Simulation summary

Formula; Symmetry; Case; experiment; Method; Result
Sc3Se5; P-1; -; -; r2SCAN+rVV10; enthalpy of formation -1.78 eV/atom
Y2Co12P7; P-6; -; saturation moment per atom = 0.1762 μB (powder, 1.4 K, pulsed-field magnetisation up to 56 T); r²SCAN; "maximum local moment m_max 1.44 Bohr magnetons; Js 0.43 T; absolute DOS spin polarization at EF 76 %; magnetic energy difference ΔE = E_other − EFM (lowest-energy other order) 45 meV per magnetic atom"
MgAlGeN3; Pna21; -; -; r²SCAN; enthalpy of formation -1.03 eV/atom
Cr3IrS6; R-3; -; -; r²SCAN; "maximum local moment m_max 2.66 Bohr magnetons; Js 0.20 T; magnetic energy difference ΔE = E_other − EFM (lowest-energy other order) -26 meV per magnetic atom"
Mo5P3; Pm; -; -; r2SCAN+rVV10; mean atomic volume 14.3 Å^3/atom
tetragonal TlInTe2; -; -; band gap = 0.86 eV (indirect); HSE; calculated band gap 0.94 eV
Cu2GeO5; P1; -; -; r²SCAN; enthalpy of formation -1.02 eV/atom
YNiB; P63/mmc; no spin; -; r²SCAN; "density 5.96 g/cm3; crystal binding energy relative to isolated atoms 5.38 eV/atom; D(EF) 0.865 per eV per atom"
α-PbO2-type MnF2; -; -; density = 3.99 g/cm³ (orthorhombic high-pressure phase (II), X-ray density, X-ray diffraction); r2SCAN+U; "density 3.99 g/cm3; signed distance to the hull of all other phases (positive above) -210 meV per atom"
CoIr2Be; P4/mmm; -; -; r²SCAN; magnetization M 0.00 μB/atom
IrGe; P63/mmc; -; IrGe (Pnma): volume = 15.37 Å³/atom (diffraction); r²SCAN; mean atomic volume 16.2 Å^3/atom
NbO(SeO3)F; P1; -; -; r2SCAN+rVV10; calculated band gap 2.71 eV
ScCrCAs; P63mc; (10-10) facet; -; r²SCAN; E_surf 1.39 J/m2
Fe8Pd9Pt9; P4/m; -; -; r²SCAN; "μ0H_a (r2SCAN, self-consistent) 11.8 T; hardness parameter κ from self-consistent r2SCAN calculations 2.42; upper bound on the magnetic energy product calculated self-consistently with r²SCAN 201 kJ/m³; r2SCAN saturation magnetization μ_0M_s 1.00 T"
Y2Ge3N6; Fdd2; -; -; r²SCAN; magnetization M 0.00 μB/atom
CuMoO4; Cmcm; -; -; r2SCAN+U; "maximum local moment m_max 0.70 Bohr magnetons; Js 0.00 T; magnetic energy difference ΔE = E_other − EFM (lowest-energy other order) -4 meV per magnetic atom"
BaCr2SnS5; P-1; -; -; r²SCAN; "density 3.90 g/cm3; signed distance to the hull of all other phases (positive above) 23 meV per atom; crystal binding energy relative to isolated atoms 4.25 eV/atom"
MgScAlHfO6; R3; -; -; r²SCAN; "density 5.79 g/cm3; signed distance to the hull of all other phases (positive above) 69 meV per atom; crystal binding energy relative to isolated atoms 6.75 eV/atom"
Mn4CN; P-6m2; -; -; r²SCAN; "maximum local moment m_max 3.25 Bohr magnetons; Js 0.00 T; absolute DOS spin polarization at EF 0.00 %"
BaZnTi2N4; Pc; -; -; r2SCAN+rVV10; enthalpy of formation -1.35 eV/atom
AgMgZnInTe4; I-4; light: sun, lifetime: 1, gap: HSE06, bands: semilocal; -; a photovoltaic cell's simulation (drift-diffusion, with HSE06's gap and AMSET on r2SCAN's bands); "PCE under solar illumination 18.6 %; Voc under sunlight 0.86 V; short-circuit current density Jsc normalized to solar irradiance 272 mA/W; fill factor under solar illumination 79 %"
BaHfSe3; Pnma; anion: Se; -; r2SCANh; ΔE_hydrolysis (to H2Se) -0.71 eV per H₂O
CdSiN2; Pna21; -; -; HSE; "calculated minimum direct band gap 3.38 eV; density 5.93 g/cm3; signed distance to the hull of all other phases (positive above) 82 meV per atom"
Li2V3O5; P41; -; -; r2SCAN+U; "maximum local moment m_max 1.97 Bohr magnetons; Js 0.00 T; magnetic energy difference ΔE = E_other − EFM (lowest-energy other order) -179 meV per magnetic atom"